First-principles data

PET-OMAD-S (machine-learned potential) predicts that Al<sub>3</sub>BN<sub>4</sub> in Cm has a volume of 9 Å³ per atom.

DFT (PBEsol) predicts that NbC in P-6m2 (on the lattice of WC) has a density of states within about 0.2 eV of the Fermi level of 0.670 states/eV per atom, a mean Fermi velocity of 4.374 10⁵ m/s, a Drude plasma energy (mean over directions) of 6.089 eV, a Drude plasma energy (in the basal plane) of 6.046 eV, a Drude plasma energy (along c) of 6.175 eV and a resistivity times mean free path, ρλ (mean over directions) of 6.555 10⁻¹⁶ Ω m².

r2SCAN meta-GGA gives tantalum vanadium nitride (Ta<sub>2</sub>VN<sub>3</sub>) in P-6 an elastic constant C44 of 177.1 GPa, a Drude plasma energy (mean over directions) of 2.787 eV, a Drude plasma energy (in the basal plane) of 2.810 eV, a Drude plasma energy (along c) of 2.740 eV, a resistivity times mean free path, ρλ (mean over directions) of 31.76 10⁻¹⁶ Ω m² and a resistivity times mean free path, ρλ (in the basal plane) of 30.05 10⁻¹⁶ Ω m².

optB86b-vdW predicts that rock salt strontium sulfide ([001] axis strained uniaxially by -0.5%) has a volume of 27 Å³ per atom. Measurements on unstrained SrS (Fm-3m) find a volume of 27.27 Å³/atom (diffraction).

PBE+SOC gives the Pt-Ga compound Pt<sub>2</sub>Ga<sub>3</sub> in P-3m1 ((0001)-plane biaxial strain: +1.5%, cell clamped out of plane) a density of states within about 0.2 eV of the Fermi level of 0.223 states/eV per atom.

PET-OMAD-S (machine-learned potential) gives Heusler YAu<sub>2</sub>In (remark: without LO-TO splitting) a top optical phonon of 152 cm⁻¹.

MACE-MPA-0 (machine-learned potential) predicts that the Ni-Al compound NiAl<sub>2</sub> in P-3m1 has a lowest optical phonon at the zone centre (negative if imaginary) of 148.7 cm⁻¹.

DFT (PBE) predicts that Zr2VN3 in P-3m1 (remark: doubtful) has a volume of 11 Å³ per atom.

DFT-LDA gives ordered PbTe<sub>0.25</sub>Se<sub>0.75</sub> in Pm-3m a volume of 29 Å³ per atom.

DFT (PBEsol) gives TiMoSiC in P6<sub>3</sub>mc a density of 6.120 g/cm³, a mean distance to the nearest neighbour of 2.227 Å, a lattice constant a of 3.063 Å, a lattice constant c of 12.28 Å and a mean distance from the Si site to its 12 nearest neighbours of 2.835 Å.

DFT (PBEsol) predicts that Al4P3As in P-4m2 has a density of 2.719 g/cm³, a mean distance to the nearest neighbour of 2.384 Å, a lattice constant a of 3.906 Å, a lattice constant c of 11.04 Å and a mean distance from the Al site to its 4 nearest neighbours of 2.392 Å.

DFT (PBEsol) gives the Li-Au-Sn compound Li<sub>2</sub>AuSn in F-43m (under an applied pressure of 4 GPa) a lattice constant a of 6.324 Å, a density of 8.657 g/cm³, a mean distance to the nearest neighbour of 2.738 Å, a shortest distance from Sn to its first shell of neighbours of 2.738 Å, a longest distance from Sn to its first shell of neighbours of 2.738 Å and a change in volume of -5.180 %. Measurements on Li2AuSn (F-43m) at ambient pressure find a = 6.438 Å (diffraction).